Calculated properties

monoclinic Ta3VO10 in Pm, +2.4% equibiaxial strain in (001)
functional: LDA
atomic volume: 13.4 Å3/atom

orthorhombic La3NbO7 in Cmcm, -2.4% uniaxial deformation along [100]
functional: PET-MAD-S 1.6 (machine-learned potential)
atomic volume: 14.8 Å3/atom
experiment: unstrained La3NbO7 (Cmcm): volume = 15.01 Å³/atom (diffraction)

trigonal WSiC2 in P3m1, -0.5% uniaxial deformation along [11-20]
functional: PBEsol
atomic volume: 11.5 Å3/atom

MgZn2O3 in P3m1, at 4 GPa
functional: PBE
atomic volume: 11.9 Å3/atom

RbSrVO3 in Cmce
functional: PBE+U
atomic volume: 17.9 Å3/atom

trigonal Hg3Zn3S5Se in P3m1, -1% equibiaxial strain in (0001)
functional: WC
atomic volume: 23.0 Å3/atom

TaP in P63/mmc, at 2.5 GPa
functional: PBE
atomic volume: 15.6 Å3/atom

cubic Li2InPb in Fm-3m, +3% equibiaxial strain in (001)
functional: PBEsol
atomic volume: 20.6 Å3/atom

trigonal Cd3PAs in P3m1, external pressure of 2 GPa
functional: revPBE+D3(BJ)
atomic volume: 20.8 Å3/atom

cubic In4SbAs3 in P-43m
functional: TPSS
atomic volume: 30.9 Å3/atom

trigonal Ba2NF in P-3m1
functional: PBEsol
atomic volume: 21.7 Å3/atom

monoclinic La2Y2N3F3 in Pm
functional: PBEsol
atomic volume: 15.8 Å3/atom

InBAsP in R3m
functional: PET-MAD-S 1.6 (machine-learned potential)
atomic volume: 19.2 Å3/atom

Hf in Fm-3m
functional: PBEsol
atomic volume: 21.6 Å3/atom
experiment: Hf (P63/mmc): volume = 22.38 Å³/atom (diffraction)

tetragonal Sn3Ge in P-4m2
functional: GFN1-xTB (tight binding)
atomic volume: 31.1 Å3/atom

Ag4PdNiSn2 in Pm
functional: MACE-MPA-0 (machine-learned potential)
atomic volume: 17.8 Å3/atom

monoclinic Ti2Nb3N5 in C2/m, +1% uniaxial deformation along [100]
functional: PBEsol
atomic volume: 10.1 Å3/atom

rhombohedral Pb3Zn2S3Se2 in R3m
functional: PBE
atomic volume: 26.5 Å3/atom

trigonal GaAl5P3As3 in P3m1, external pressure of 4 GPa
functional: PBEsol
atomic volume: 20.6 Å3/atom

tetragonal GaAlP2 in P-4m2, -1.5% uniaxial deformation along [100]
functional: PBEsol
atomic volume: 20.1 Å3/atom

tetragonal Sr3Nb2SnO9 in P4/mmm
functional: SevenNet-l3i5 (machine-learned potential)
atomic volume: 13.8 Å3/atom

trigonal AlBN2 in P3m1, -2% equibiaxial strain in (0001)
functional: PET-MAD-S 1.6 (machine-learned potential)
atomic volume: 7.9 Å3/atom

monoclinic InGa2AlP4 in Pm, -1% uniaxial deformation along [001]
functional: PBE
atomic volume: 22.0 Å3/atom

MgGa2S2Se2 in C2, +0.75% biaxial strain in the (001) plane
functional: PBEsol
atomic volume: 23.5 Å3/atom

tetragonal Ba2TiZrO6 in P4/mmm
functional: PBEsol+U
atomic volume: 13.6 Å3/atom

tetragonal Ba2LaNbO6 in P4/mmm
functional: SCAN
atomic volume: 16.7 Å3/atom
experiment: Ba2LaNbO6 (C2/m): volume = 16.10 Å³/atom (diffraction)

orthorhombic Nb2CoNi in Pmmm
functional: PBE
atomic volume: 14.2 Å3/atom

orthorhombic SiO2 in P2_12_12_1, -0.75% equibiaxial strain in (100)
functional: non-SCC DFTB (tight binding)
atomic volume: 13.3 Å3/atom
experiment: unstrained SiO2 (P212121): volume = 15.57 Å³/atom (diffraction)

Zr4AlN3 in P63/mmc
functional: LDA
atomic volume: 13.7 Å3/atom

trigonal CoCu2 in P-3m1
functional: EAM (force field)
atomic volume: 11.6 Å3/atom

monoclinic NaCrSe2 in C2/m, external pressure of 1 GPa
functional: PET-OMat-S (machine-learned potential)
remark: not the ground state
atomic volume: 20.7 Å3/atom
experiment: NaCrSe2 (R-3m) at ambient pressure: volume = 20.34 Å³/atom (4 K, diffraction)

Mn2Te3 in R-3
functional: PBEsol
atomic volume: 21.6 Å3/atom